DFT results

Within r²SCAN, AlAu$_{6}$La$_{2}$ (P$\bar{3}$m1) is found to have an energy of formation of -0.7 eV per atom.

The (110) surface of Ca3Mg2Ag (P4/mmm) (7.9 Å film) was studied in r²SCAN+D3(BJ), where its work function equals 3.0 eV.

Within PET-MAD-S 1.6 (machine-learned potential), the neutral potassium vacancy in Cu$_{4}$KS$_{3}$ (P4/mmm) (32-atom cell, from the pure elements) is found to have a defect formation energy of 2.6 eV.

Within BEEF-vdW, substitutional iron on the vanadium site in V$_{2}$HfSr$_{3}$O$_{9}$ (P$\bar{3}$m1) (1 in 4) (remark: doubtful: the run may have ended in a false, metastable or unconverged electronic or spin state) is found to have a density of states within about 0.4 eV of the Fermi level of 0.304 states/eV per atom, a spin polarisation near the Fermi level of 26.56 %, a net spin moment of the cell of 1.552 μB and a largest spin moment on one atom of 0.794 μB.

Within MACE-MPA-0 (machine-learned potential), CeSi (Pnma) is found to have a volume of 23 Å³ per atom. As measured, it has a volume of 24.42 Å³/atom (diffraction).

A (11$\bar{2}$0) slab of Zn$_{2}$Ca$_{2}$SiGe (P$\bar{6}$m2) (4.2 Å film) was studied in r²SCAN, where its electron affinity equals 3.1 eV.

Neutral lithium at an interstitial site in Pb$_{6}$SSe$_{4}$Te (P1) (36-atom cell, from the pure elements) was studied in r²SCAN (remark: doubtful), where its defect formation energy equals -0.5 eV.

Substitutional gold on the rhodium site in In$_{5}$RhCe (P4/mmm) (1 in 4) was studied in r²SCAN, where its density of states within about 0.4 eV of the Fermi level equals 0.570 states/eV per atom, its spin polarisation near the Fermi level equals 29.66 %, its net spin moment of the cell equals 3.951 μB and its largest spin moment on one atom equals 0.897 μB.

Within PBEsol, a (100) slab of Ni$_{2}$Pt$_{3}$Co$_{3}$ (Immm) (7.3 Å film) is found to have a mean distance to the nearest neighbour of 2.476 Å, a distance between the film's outermost nuclei of 5.534 Å and a shortest distance between two atoms of 2.418 Å.

Substitutional hafnium on the silver site in chalcopyrite GaAgSe$_{2}$ (1 in 8) was studied in r²SCAN, where its lattice constant a equals 6.044 Å, its lattice constant c equals 11.21 Å, its mean distance from the doped site to its 4 nearest neighbours equals 2.532 Å and its change in volume per atom equals 2.862 %.

AlV$_{4}$Se$_{8}$ (F$\bar{4}$3m) was studied in PET-OMat-S (machine-learned potential), where its volume equals 21 Å³ per atom.

Within PBEsol, Mn$_{2}$CrSrF$_{8}$ (Cmmm) (remark: not the ground state) is found to have a shear modulus (Hill average) of 19.92 GPa, a Young's modulus (Hill average) of 54.59 GPa, a largest spin moment on one atom of 4.328 μB, a Poisson's ratio (Hill average) of 0.370, a longitudinal speed of sound in a polycrystal of 5.030 km/s and a transverse speed of sound in a polycrystal of 2.281 km/s.